Simulation summary

Q: What does vdW-DF give for Sn2C3 (R3m, no. 160)?
A: The density of states within about 0.2 eV of the Fermi energy is 0.151 states/eV per atom.

Q: What does DFT-PBE give for AlAg2Mg (Fm-3m, no. 225)?
A: The K0 is 81 GPa.

Task: estimate the DFT (LDA) result for bcc Fe (Im-3m).
Answer: c12 202.5 GPa, c44 149.0 GPa and maximum atom-resolved spin moment 2.053 Bohr magnetons
In the lab, it shows a C12 of 135 GPa (α, single crystal, 298 K), a C44 of 116 GPa (α (ferrite), single crystal) and an ordered moment of 2.18 μB (for Fe, net of 3d and 4s parts, neutron diffraction).

Q: What does DFT-PBE give for PbSc2S4 (Pnma, no. 62)?
A: The length of lattice vector a is 11.79 Å, the length of lattice vector b is 3.781 Å, the c-axis lattice parameter is 13.76 Å, the mass density is 4.606 g/cm3 and the mean nearest-neighbour distance is 2.644 Å.
Measurements on PbSc2S4 (Pnma) find a = 11.659, b = 3.753, c = 13.693 Å (diffraction, on the paper's own axes). Measurements on PbSc2S4 (orthorhombic) find a density of 4.711 g/cm³ (X-ray density).

Q: What does PET-MAD-S 1.6 (machine-learned potential) give for GaInNSb (Cm, no. 8) (remark: without LO-TO splitting)?
A: The highest Γ-point phonon frequency is 559 cm^-1.

Task: estimate the WC result for TaNbSi (Ima2, no. 46).
Answer: density of states within about 0.2 eV of the Fermi energy 0.627 states/eV per atom

Q: What does DFT (LDA) give for SnCuO2 (P4mm, no. 99) (+4.5% uniaxial strain parallel to [001])?
A: The computed E_gap is 0.00 eV.

Task: estimate the DFT-PBE result for Ru5Pt3 (Pmm2) (+1% uniaxial strain along [100]).
Answer: d_max from Pt to its first coordination shell 2.878 Å and average lateral strain -0.288 %

Q: What does DFT (LDA) give for WNbS3Te (P3m1, no. 156) (-3% biaxial strain parallel to (0001))?
A: The density of states within about 0.2 eV of the Fermi energy is 0.327 states/eV per atom.

Q: What does DFT-PBE give for CdS (cadmium sulfide) (P63mc, no. 186)?
A: The mean atomic volume is 25.9 Å³/atom.
Measurements on CdS (F-43m) find a volume of 24.81 Å³/atom (diffraction).

Q: What does DFT-PBE give for V2O5 (vanadium pentoxide) (I4/mmm, no. 139) (external pressure of 5 GPa)?
A: The density of states within about 0.2 eV of the Fermi energy is 0.294 states/eV per atom.

Task: estimate the PBE0@PBE result for InAlN2 (I-42d).
Answer: computed minimum vertical band gap 3.113 eV
Experimentally, Al0.5In0.5N (alloy, wurtzite, P63mc) has an optical gap of 2.56 eV (film, sputtered on sapphire, degenerate n-type 10^20-10^21 cm-3, Burstein-Moss shifted).

Q: What does DFT-PBEsol give for NbTaCN (P3m1, no. 156) (-2.4% biaxial strain parallel to (11-20))?
A: The density of states within about 0.2 eV of the Fermi energy is 0.564 states/eV per atom, the strain energy per atom is 8.355 meV per atom and the mean in-plane stress σ∥ (positive = tensile) is -3.822 GPa.

Task: estimate the GFN1-xTB (tight binding) result for AlGa2P3 (Imm2, no. 44).
Answer: mean atomic volume 22.1 Å³/atom

Q: What does PET-OMat-S+D3(BJ) (machine-learned potential) give for TiHfS4 (P3m1, no. 156)?
A: The mean atomic volume is 20.2 Å³/atom.

Task: estimate the DFT-r2SCAN result for Ti5HfSi6 (Pmmm, no. 47) (external pressure of 5 GPa).
Answer: d_max from Ti to its first coordination shell 2.862 Å and ΔV/V -3.583 %